compound & space group & case & experimental value & method & remark & result \\
\hline
orthorhombic perovskite calcium ruthenium trioxide & - & - & - & DFT-PBE & - & electronic density of states near the Fermi level (within about 0.4 eV) 0.570 states/eV per atom; spin polarization near the Fermi level -25.45 %; maximum local spin moment 1.125 μ_B \\
titanium monosilicide & Cmmm & +0.8% biaxial strain in the (010) plane & - & DFT-PBEsol & - & electronic density of states near the Fermi level (within about 0.4 eV) 0.593 states/eV per atom \\
YFeNi2Pt2 & Amm2 & - & - & DFT-PBEsol & - & calculated E$_g$ 0.00 eV \\
(110) rock salt lead monoselenide surface & Fm$\bar{3}$m & 8.6 Å thick layer & - & DFT-PBEsol & - & specific surface energy 0.37 J/m^2 \\
MoPt2-type VPt2 & Immm & - & volume 14.39 Å³/atom (diffraction) & DFT-PBE & - & volume per atom 14.7 A^3/atom \\
In3GaSe3S & P3m1 & neutral Ga interstitial, 32-atom cell, from the pure elements & - & PBE+D3(BJ) & - & E$_{form}$ 1.28 eV \\
ZrNb$_3$C$_4$ & R$\bar{3}$m & W$_{\mathrm{Zr}}$ center, 1 out of 4 & - & DFT-r2SCAN & - & substitution energy E$_{sub}$ 2.55 eV \\
rock-salt InN & Fm-3m & - & - & DFT (LDA) & - & G$_{VRH}$ 108.5 GPa; polycrystalline Young's modulus (Hill) 271.8 GPa; elastic constant C$_{11}$ 301.7 GPa; elastic constant C$_{12}$ 123.7 GPa; elastic constant C$_{44}$ 123.9 GPa; Poisson's ratio ν$_H$ in the Hill approximation 0.253 \\
(11$\bar{2}$0) CoAgCu$_2$ surface & P$\bar{6}$m2 & 6.5 Å thick layer & - & DFT-PBEsol & - & magnetic moment 0.42 μB/atom \\
TiNbGeSi3 & C2 & (100) surface, 6.3 Å film & - & DFT-r2SCAN & - & electronic density of states near the Fermi level (within about 0.2 eV) 0.530 states/eV per atom \\
(001) Zr$_2$Ti$_3$N$_5$ surface & C2/m & 4.9 Å thick layer & - & DFT-PBE & doubtful: it includes the strain energy of another functional's geometry & specific surface energy 1.86 J/m^2 \\
(100) BaNiS$_2$ surface & P4/nmm & 4.3 Å thick layer & - & rSCAN & - & work function φ 4.08 eV \\
GeSi$_5$ & I$\bar{4}$m2 & neutral Vac$_{\mathrm{Si}}$ center (site 3 of 3), in the germanium-rich limit, using a cell of 30 atoms & - & RPBE & doubtful: it includes the strain energy of another functional's geometry & E$_{form}$ 2.79 eV \\
(001) ZrSnO$_4$ surface & I4$_1$/amd & 6.9 Å thick layer & - & MACE-MPA-0+D3(BJ) (machine-learned potential) & - & specific surface energy 1.73 J/m^2 \\
VCr$_3$C$_4$ & Pmmm & Mn$_{\mathrm{Cr}}$ center (site 1 of 2), 1 out of 12 & - & DFT-PBE & doubtful: the cells may differ in a second way, such as a distortion that only some of them made, so their differences needn't come from the stated change & electronic density of states near the Fermi level (within about 0.4 eV) 0.748 states/eV per atom; spin polarization near the Fermi level 29.90 %; total spin magnetic moment of the cell 14.96 μ_B; maximum local spin moment 2.384 μ_B \\
(001) zirconium disilicide surface & Fddd & 4.5 Å thick layer & - & DFT-PBEsol & doubtful & electronic density of states near the Fermi level (within about 0.2 eV) 0.823 states/eV per atom \\
Hg2Mg5ZnS4Se4 & Imm2 & - & - & DFT-PBEsol & - & volumetric mass density 4.375 g/cm^3; mean nearest-neighbor separation 2.461 Å; unit-cell parameter a 8.242 Å; lattice parameter b 8.247 Å; lattice parameter c 11.53 Å; average distance between Zn and its 4 nearest neighbours 2.428 Å \\
(111) GdTl$_3$ surface & Pm$\bar{3}$m & 5.5 Å thick layer & - & DFT-PBE & - & work function φ 3.44 eV \\
anatase TiO2 & I41/amd & (110) surface, 4.0 Å film & TiO2 (anatase, I41/amd): mean surface energy 0.7 J/m² & MACE-MPA-0 (machine-learned potential) & - & specific surface energy 1.31 J/m^2 \\
Si$_7$Ge & Cm & neutral Si$_{\mathrm{Ge}}$ center, simulation box of 32 atoms & - & GFN1-xTB (tight binding) & - & calculated largest eigenvalue gap in the neighborhood of the Fermi level 0.346 eV; calculated occupied-unoccupied gap 0.346 eV \\
Li2Ca & Fd-3m & neutral H interstitial, 24-atom cell, Li-rich & - & DFT-PBEsol & - & E$_{form}$ -0.62 eV \\
SrPd$_2$As$_2$ & I4/mmm & Ag$_{\mathrm{Pd}}$ center, Ag doping level: 10% & - & TPSS & - & electronic density of states near the Fermi level (within about 0.4 eV) 0.397 states/eV per atom \\
WMoGe2Si2 & Cm & - & - & PET-OMat-S (machine-learned potential) & - & volume per atom 14.5 A^3/atom \\
(10$\bar{1}$0) wurtzite aluminium antimonide surface & P6$_3$mc & 7.6 Å thick layer & - & PET-OMat-S (machine-learned potential) & - & specific surface energy 0.48 J/m^2 \\